DFT results

compound, space group, case, method, remark, result
SrLaPrCo2ThO8, Cm, -, hybrid DFT (HSE06), 4f levels left out, computed electronic band gap 3.02 eV
tripotassium phosphate, Pnma, -, "a learned potential, on slabs that it relaxed and DFT didn't", -, "weighted surface energy ⟨γ⟩ from the Wulff construction (slabs optimised with an ML potential, not with DFT) 0.43 J m⁻²; surface area share of the dominant form in the equilibrium morphology (slabs relaxed by ML potential, not DFT) 51 %; equilibrium crystal shape (ECS) flatness (slabs relaxed by ML potential, not DFT) 1.02; elongation of the Wulff polyhedron based on surface slabs relaxed by a machine-learned force field instead of DFT 1.15; Wulff shape sphericity (MLIP-relaxed slabs, no DFT relaxation) 0.87"
Mg2SnGeN4, I-4, interstitial H, DFT (r2SCAN), may include the filling of a band, binding energy Eb of one inserted H atom -1.84 eV
Li3BiMg2O6, Fddd, -, G0W0 from r2SCAN, -, quasi-particle gap from single-shot GW 4.76 eV
CaSnTeO6, P312, -, "a hybrid's calculation of manganese's light (HSE06 ΔSCF on r2SCAN+U's structure, scaled to measurement)", -, Mn²⁺ emission energy 2.47 eV
CsK3Ba8O10, P-3m1, -, r2SCAN+rVV10, -, E_form -2.36 eV atom⁻¹
GeWSiN4, R3m, -, DFT (r2SCAN), -, magnetic moment 0.00 μB/atom
LiZr3Pt2N, Fd-3m, -, DFT (r2SCAN), -, density 10.38 g cm⁻³; formation energy with respect to competing phases 37 meV per atom; E_coh 6.18 eV atom⁻¹; DOS at EF 0.56 per eV per atom
Ti7N9, C2/m, -, DFT (r2SCAN), -, bulk elastic modulus 236 GPa
Li2MgCl4, Fd-3m, "ion: Mg, by: vacancy, directions: 1", "r2SCAN+rVV10 (on a learned potential's structures, which DFT didn't relax again where its forces were small, with any size correction from that potential's own relaxations)", -, activation energy for magnesium migration by the vacancy mechanism along the most favourable path 0.50 eV
praseodymium titanate, Fd-3m, -, hybrid DFT (HSE06), -, E_form -3.37 eV atom⁻¹
BiAsO3, P21/m, -, r2SCAN+rVV10, -, computed direct gap Eg^dir 2.84 eV